## AsSbSTe<sub>2</sub> [R3m]
HSE06@PBE results
calculated electronic band gap: 0.42 eV

## MgPbBi2 [P4/mmm], +2.4% biaxial strain in the (001) plane, other dimensions held
DFT (PBEsol) results
average nearest-neighbour interatomic distance: 3.298 Å
minimum distance from Pb to its nearest neighbors: 3.470 Å
longest center-to-vertex distance in the Pb coordination polyhedron: 3.485 Å

## GeSi<sub>2</sub>O<sub>6</sub> [C222]
HSE06@PBE results
calculated minimum vertical band gap: 6.455 eV

## ordered InSe<sub>0.75</sub>S<sub>0.25</sub> [P3m1]
PET-OMAD-S+D3(BJ) (machine-learned potential) results
Voigt–Reuss–Hill shear modulus: 19.00 GPa
Young's modulus (Voigt–Reuss–Hill average): 48.76 GPa
elastic modulus C<sub>11</sub>: 71.83 GPa
elastic modulus C<sub>12</sub>: 29.51 GPa
elastic modulus C<sub>13</sub>: 20.45 GPa
elastic modulus C<sub>33</sub>: 56.73 GPa

## PdNiSi [P3m1], ε_[1-100] = +0.5%, uniaxial
LDA (VWN) results
N(E) within ~0.2 eV of E<sub>F</sub>: 0.495 states/eV per atom

## MoSiC2 [R3m]
DFT (PBEsol) results
lattice constant a: 3.091 Å
cell parameter along the c axis: 16.65 Å
crystallographic density D<sub>x</sub>: 5.353 g/cm3
average nearest-neighbour interatomic distance: 1.924 Å

## ordered Hf<sub>0.5</sub>Zr<sub>0.5</sub>O<sub>2</sub> [P-4m2]
PET-OMAD-S (machine-learned potential) results
volume per atom: 11.0 Å^3/atom

## VSeTe, 2D slab, in-plane ε<sub>xx</sub> = ε<sub>yy</sub> = +1%
DFT (r2SCAN) results
CBM depth below vacuum: 5.09 eV

## Sr<sub>2</sub>HfZrO<sub>6</sub> [P4/mmm]
SevenNet-l3i5 (machine-learned potential) results
volume per atom: 14.5 Å^3/atom

## Pb2ZnSeTe2 [P3m1]
DFT (LDA) results
volume per atom: 27.5 Å^3/atom

## TaZr<sub>5</sub>C<sub>4</sub>Si<sub>2</sub> [P-3m1]
LAK results
calculated electronic band gap: 0.00 eV

## B2 TiRu
r2SCAN+SOC results
N(E) within ~0.2 eV of E<sub>F</sub>: 0.239 states/eV per atom
mean Fermi speed: 6.662 10⁵ m/s
Voigt–Reuss–Hill shear modulus: 116.5 GPa
Young's modulus (Voigt–Reuss–Hill average): 298.7 GPa
elastic modulus C<sub>11</sub>: 448.6 GPa
elastic modulus C<sub>12</sub>: 118.9 GPa

## InAl2As3 [P3m1]
PET-MAD-S 1.6 (machine-learned potential) results
elastic modulus C<sub>44</sub>: 29.94 GPa
Poisson's ratio (Voigt–Reuss–Hill average): 0.275
Vickers hardness H<sub>V</sub> from an empirical formula: 5.099 GPa
longitudinal sound velocity v<sub>l</sub> (polycrystalline): 4.966 km s⁻¹
shear sound speed (polycrystalline): 2.766 km s⁻¹
Θ<sub>D</sub> (elastic): 315.0 K

## SnPt<sub>2</sub>S<sub>6</sub> [P-31m], biaxially strained by -1% in the (0001) plane
PBE+D3(BJ) results
lowest optical phonon frequency at Γ (imaginary shown as negative): 79.06 cm-1

## AlWCo<sub>6</sub> [P4/mmm]
DFT (LDA) results
ΔE<sub>f</sub>: -0.24 eV per atom

## Li8GeO6 [P63cm], +3% uniaxial strain along [1-100]
PET-OMAD-S (machine-learned potential) results
volume per atom: 9.4 Å^3/atom
expt.: unstrained Li8GeO6 (P63cm): volume 9.37 Å³/atom (diffraction)

## CoNi<sub>3</sub>B<sub>2</sub> [Fmm2]
TPSS results
calculated electronic band gap: 0.00 eV

## ordered Sn<sub>0.125</sub>Si<sub>0.375</sub>Ge<sub>0.5</sub> [Cm], (100) in-plane biaxial strain of +1.5%, no out-of-plane cell relaxation
DFT (r2SCAN) results
average nearest-neighbour interatomic distance: 2.451 Å
minimum distance from Ge to its nearest neighbors: 2.420 Å
longest center-to-vertex distance in the Ge coordination polyhedron: 2.610 Å

## BaHf<sub>2</sub>O<sub>5</sub> [C2/m], ε_[010] = +1.5%, uniaxial
DFT (PBEsol) results
lattice constant a: 18.05 Å
lattice parameter b: 4.141 Å
cell parameter along the c axis: 9.685 Å
crystallographic density D<sub>x</sub>: 8.091 g/cm3
average nearest-neighbour interatomic distance: 2.087 Å
minimum distance from Hf to its nearest neighbors: 1.919 Å

## CoNiTi2O6 [R3]
MACE-MPA-0 (machine-learned potential) results
elastic modulus C<sub>44</sub>: 64.52 GPa

## ZnGeN2 [P-6m2]
vdW-DF-cx results
volume per atom: 12.6 Å^3/atom
expt.: ZnGeN2 (Pna21): volume 11.40 Å³/atom (diffraction)

## ReMo<sub>3</sub>SSe<sub>7</sub> [P3m1]
rev-vdW-DF2 results
calculated electronic band gap: 0.00 eV

## ordered Nb<sub>1.5</sub>Ta<sub>1.5</sub>Al [R32]
PET-OMAD-S (machine-learned potential) results
lowest optical phonon frequency at Γ (imaginary shown as negative): 85.07 cm-1

## As<sub>2</sub>Se<sub>3</sub>, 2D slab, ε = +1.6% along the shortest lattice translation, zero transverse strain
HSE06@PBE results
E<sub>vac</sub> − E<sub>VBM</sub>: 5.69 eV